Simulation summary

PET-MAD-S 1.6 (machine-learned potential) run on Li2MgZrO4 in I-4m2, tetragonal, -0.8% [001] uniaxial strain (remark: without LO-TO splitting) finished: highest Γ-point phonon frequency = 549 cm-1
PET-OMat-S (machine-learned potential) run on FeCo2NiB4 in Pm (remark: without LO-TO splitting) finished: highest Γ-point phonon frequency = 730 cm-1
MACE-MPA-0 (machine-learned potential) run on Ag5CuSn2 in Pmm2 (remark: without LO-TO splitting) finished: highest Γ-point phonon frequency = 142 cm-1
PET-MAD-S 1.6+D3(BJ) (machine-learned potential) run on SbBr3 in C2/m, -2.4% uniaxial strain along [100] (remark: without LO-TO splitting) finished: highest Γ-point phonon frequency = 198 cm-1
GGA-PBE run on SnO (tin(II) oxide), 2D form, uniaxial Δa/a0 = +2.4%, with a the shortest lattice vector (remark: without LO-TO splitting) finished: highest Γ-point phonon frequency = 508 cm-1
PET-OMat-S (machine-learned potential) run on PbSi4C5 in R3m, rhombohedral (remark: without LO-TO splitting) finished: highest Γ-point phonon frequency = 903 cm-1
GGA-PBE run on Ga2AlP2As in P3m1, trigonal (remark: without LO-TO splitting) finished: highest Γ-point phonon frequency = 419 cm-1
MACE-MPA-0 (machine-learned potential) run on NiFe2 in Fm-3m, cubic (remark: without LO-TO splitting) finished: highest Γ-point phonon frequency = 229 cm-1
revPBE+D3(BJ) run on InAs (indium monoarsenide), -1% (001) biaxial strain (remark: doubtful: the smearing may have much effect on the result; without LO-TO splitting) finished: highest Γ-point phonon frequency = 219 cm-1 [experiment: unstrained InAs (F-43m): highest zone-centre phonon 215 cm⁻¹ (polycrystal, far-infrared reflectivity)]
SevenNet-l3i5 (machine-learned potential) run on Fe2PtPdNi8 in Pm (remark: without LO-TO splitting) finished: highest Γ-point phonon frequency = 272 cm-1
WC run on ScInN2 in R-3m (remark: without LO-TO splitting) finished: highest Γ-point phonon frequency = 579 cm-1
PET-OMat-S (machine-learned potential) run on Sc4Te3 in R-3m (remark: without LO-TO splitting) finished: highest Γ-point phonon frequency = 218 cm-1
r²SCAN run on MoAl2 in P4/mmm, tetragonal, +1.5% (001) biaxial strain (remark: without LO-TO splitting) finished: highest Γ-point phonon frequency = 360 cm-1
GGA-PBE run on cuprite dicopper oxide, +1.2% (111) biaxial strain (remark: without LO-TO splitting) finished: highest Γ-point phonon frequency = 608 cm-1 [experiment: unstrained Cu2O (cuprite, Pn-3m): highest zone-centre phonon 605 cm⁻¹ (single crystal, infrared reflectance with Kramers-Kronig transformation)]
MACE-MPA-0+D3(BJ) (machine-learned potential) run on Zn5C2Te in P-62m, hexagonal, -1% (0001) biaxial strain (remark: without LO-TO splitting) finished: highest Γ-point phonon frequency = 601 cm-1
PBE+D3(BJ) run on GaSb (gallium(III) antimonide) (remark: without LO-TO splitting) finished: highest Γ-point phonon frequency = 225 cm-1 [experiment: highest zone-centre phonon 226 cm⁻¹ (by Raman scattering, on a bulk sample)]
PBEsol+D3(BJ) run on HgZnSeTe in R3m, rhombohedral (remark: without LO-TO splitting) finished: highest Γ-point phonon frequency = 218 cm-1
PET-OMat-S (machine-learned potential) run on hexagonal-diamond germanium in P6_3/mmc, hexagonal, +0.8% [11-20] uniaxial strain (remark: without LO-TO splitting) finished: highest Γ-point phonon frequency = 275 cm-1 [experiment: unstrained Ge (4-layer polytype, P63/mmc): highest zone-centre phonon 299 cm⁻¹ (powder, Raman)]
PET-OMat-S (machine-learned potential) run on InGa3N3Sb in Pmm2, orthorhombic (remark: without LO-TO splitting) finished: highest Γ-point phonon frequency = 585 cm-1
r²SCAN run on Sn3Si2GeO12 in P2, monoclinic (remark: without LO-TO splitting) finished: highest Γ-point phonon frequency = 1033 cm-1
SevenNet-0 (machine-learned potential) run on 2H-AgCoO2 in P63/mmc, +1.5% biaxial strain in the (0001) plane (remark: without LO-TO splitting) finished: highest Γ-point phonon frequency = 503 cm-1
PET-OMat-S (machine-learned potential) run on MnFeIrNi5 in Pmm2, orthorhombic (remark: without LO-TO splitting) finished: highest Γ-point phonon frequency = 267 cm-1
r²SCAN run on LiBiO3 in R-3 (remark: without LO-TO splitting) finished: highest Γ-point phonon frequency = 563 cm-1
GGA-PBEsol run on Na2InSn in F-43m, cubic (remark: without LO-TO splitting) finished: highest Γ-point phonon frequency = 166 cm-1
LDA run on WS2 (tungsten(IV) sulfide) in P6_3/mmc, hexagonal (remark: without LO-TO splitting) finished: highest Γ-point phonon frequency = 443 cm-1 [experiment: highest zone-centre phonon 438.3 cm⁻¹ (powder, 300 K, infrared reflectance)]
LDA run on InP (indium monophosphide) (remark: without LO-TO splitting) finished: highest Γ-point phonon frequency = 303 cm-1 [experiment: highest zone-centre phonon 304 cm⁻¹ (at room temperature, by Raman scattering, on a single crystal)]
CHGNet 0.3.0 (machine-learned potential) run on InGaPSb in Pmm2, orthorhombic, +2% equibiaxial strain in (001), other strain components zero (remark: doubtful: it relaxed to a cell whose proportions differ from the given one's by over 8%; without LO-TO splitting) finished: highest Γ-point phonon frequency = 227 cm-1
GGA-PBEsol run on ordered Hf0.5Zr0.5O2 in P-4m2, tetragonal, under uniaxial strain of +2.4% in the [001] direction, other dimensions fixed (remark: without LO-TO splitting) finished: highest Γ-point phonon frequency = 654 cm-1
MACE-MPA-0 (machine-learned potential) run on Bi2GaInS6 in P-6m2 (remark: without LO-TO splitting) finished: highest Γ-point phonon frequency = 320 cm-1
WC run on 2H-copper(I) gallium oxide in P6_3/mmc, hexagonal, -1.5% (0001) biaxial strain (remark: without LO-TO splitting) finished: highest Γ-point phonon frequency = 761 cm-1 [experiment: unstrained CuGaO2 (rhombohedral delafossite, R-3m): highest zone-centre phonon 729 cm⁻¹ (Raman spectroscopy)]
SevenNet-0 (machine-learned potential) run on Zn2Sc2O5 in P6_3/mmc, hexagonal (remark: without LO-TO splitting) finished: highest Γ-point phonon frequency = 649 cm-1
GGA-PBE run on NbVN2 in Pmm2, -0.8% biaxial strain in the (001) plane (remark: without LO-TO splitting) finished: highest Γ-point phonon frequency = 616 cm-1